{"formula": "C6H11NO2", "sg": "P-1", "case": "+0.5% uniaxial strain along [010]", "xc": "PET-MAD-S 1.6+D3(BJ) (machine-learned potential)", "mean atomic volume [Å³/atom]": 7.7, "lab value": "unstrained C6H11NO2 (P-1): volume = 8.07 Å³/atom (293 K, diffraction)"}
{"formula": "ilmenite cadmium metastannate", "sg": "No. 148", "case": "ε_[1-100] = -1.2%, uniaxial", "xc": "r²SCAN", "mean atomic volume [Å³/atom]": 13.0}
{"formula": "CHN", "sg": "No. 107", "case": "at 4 GPa", "xc": "r2SCAN+D3(BJ)", "mean atomic volume [Å³/atom]": 9.9}
{"formula": "AgCl4", "sg": "C2/m", "xc": "rev-vdW-DF2", "mean atomic volume [Å³/atom]": 27.6}
{"formula": "PtIr2Si2", "sg": "No. 164", "xc": "optB88-vdW", "mean atomic volume [Å³/atom]": 15.2}
{"formula": "C14H12N2S4", "sg": "No. 2", "case": "at 2 GPa", "xc": "PET-MAD-S 1.6+D3(BJ) (machine-learned potential)", "mean atomic volume [Å³/atom]": 10.0}
{"formula": "KCu3S2", "sg": "No. 166", "xc": "optB88-vdW", "mean atomic volume [Å³/atom]": 18.6, "lab value": "KCu3S2 (C2/m): volume = 18.23 Å³/atom (diffraction)"}
{"formula": "CrCl3 (chromium(III) chloride)", "sg": "No. 221", "xc": "r²SCAN", "mean atomic volume [Å³/atom]": 20.3, "lab value": "CrCl3 (P3212): volume = 22.60 Å³/atom (diffraction)"}
{"formula": "Mn2NiMoO6", "sg": "R3", "case": "at 4 GPa", "xc": "SevenNet-l3i5 (machine-learned potential)", "mean atomic volume [Å³/atom]": 11.1}
{"formula": "NiCo6Ge", "sg": "No. 187", "case": "(0001)-plane biaxial strain: -1.5%", "xc": "r²SCAN", "mean atomic volume [Å³/atom]": 10.8}
{"formula": "Zr6SnBi2", "sg": "P-62m", "xc": "PET-OMat-S (machine-learned potential)", "mean atomic volume [Å³/atom]": 23.8}
{"formula": "HfV5", "sg": "No. 65", "xc": "rev-vdW-DF2", "mean atomic volume [Å³/atom]": 14.6}
{"formula": "V6AlGa", "sg": "No. 38", "xc": "r²SCAN", "mean atomic volume [Å³/atom]": 13.6}
{"formula": "Au3Cu", "sg": "No. 59", "xc": "PBEsol", "mean atomic volume [Å³/atom]": 15.7, "lab value": "Au3Cu (Pm-3m): volume = 15.58 Å³/atom (diffraction)"}
{"formula": "Tl3AsS3", "sg": "No. 160", "case": "(0001)-plane biaxial strain: -0.8%", "xc": "LDA", "mean atomic volume [Å³/atom]": 24.1, "lab value": "unstrained Tl3AsS3 (R3m): volume = 26.41 Å³/atom (diffraction)"}
{"formula": "Ba2InNbO6", "sg": "Fm-3m", "xc": "r²SCAN", "mean atomic volume [Å³/atom]": 14.4}